First-principles data

Ba2LaTaO6 (space group R-3), +1.2% biaxial strain parallel to (10-10)
functional: r²SCAN
strain energy Es: 1.461 meV per atom
direction-averaged in-plane stress σip (positive for tension): 1.843 GPa

InGa2AlSb4 (space group I-42m)
functional: SevenNet-0 (machine-learned potential)
Hill-averaged shear modulus GH: 14.45 GPa
VRH-averaged elastic modulus E: 38.76 GPa
elastic stiffness constant C11: 56.05 GPa
elastic stiffness constant C12: 32.40 GPa
elastic stiffness constant C13: 32.96 GPa
elastic stiffness constant C33: 57.26 GPa

SnS2 (space group Pnnm)
functional: GGA-PBEsol
average volume per atom: 24.2 A^3/atom

Sr2PtAl (space group R3m)
functional: MACE-MPA-0 (machine-learned potential)
Hill-averaged shear modulus GH: 9.25 GPa
VRH-averaged elastic modulus E: 24.55 GPa
elastic stiffness constant C11: 46.78 GPa
elastic stiffness constant C12: 27.25 GPa
elastic stiffness constant C13: 11.91 GPa
elastic stiffness constant C33: 29.51 GPa

ZrAuZn2 (space group P4/mmm)
functional: OFR2
average volume per atom: 16.9 A^3/atom

GaAsO4 (space group C2221)
functional: MACE-MPA-0 (machine-learned potential)
average volume per atom: 17.0 A^3/atom
experiment: GaAsO4 (P3121): volume = 13.61 Å³/atom (173 K, diffraction)

Fe2CoPtNi2 (space group P4mm), -2.4% biaxial strain parallel to (110)
functional: PET-OMat-S (machine-learned potential)
lowest optical phonon frequency at Γ (imaginary shown as negative): 77.42 cm-1

Cd5SeTe4 (space group I-4)
functional: PET-OMAD-S (machine-learned potential)
remark: without LO-TO splitting
ω_max(Γ): 174 cm-1

BaSr2Ga4O9 (space group R32)
functional: r²SCAN
remark: doubtful
reciprocal of the direction-averaged inverse hole effective mass: 1.556 mₑ

V6Mn4CoPd (space group I4/mmm)
functional: PET-OMat-S (machine-learned potential)
average volume per atom: 12.4 A^3/atom

Ca4AsP11 (space group P1), -1% biaxial strain in the (100) plane
functional: r²SCAN
maximum first-shell Ca–neighbour separation r_max: 3.814 Å
strain perpendicular to the (100) plane: 0.543 %

chalcopyrite MgSiAs2 (space group I-42d), +1.6% biaxial strain in the (100) plane
functional: DD-r2SCANH
computed lowest direct bandgap: 2.039 eV
experiment: unstrained MgSiAs2 (I-42d): band gap = 1.83 eV

Zn3InAlSe3S3 (space group P1)
functional: MN15-L
computed E_gap: 2.35 eV

LaIn2 (space group Fd-3m)
functional: r2SCAN+SOC
average volume per atom: 27.2 A^3/atom

MnAu2 (space group I4/mmm)
functional: HSE
average volume per atom: 17.1 A^3/atom

Ag2AlBS4 (space group I-4)
functional: MACE-MPA-0 (machine-learned potential)
elastic stiffness constant C44: 24.81 GPa
Poisson's ratio νH in the Hill approximation: 0.359
longitudinal wave speed cL in a polycrystal: 4.962 km s⁻¹
vt (polycrystal): 2.329 km s⁻¹
Debye temperature ΘD from the average sound velocity: 292.4 K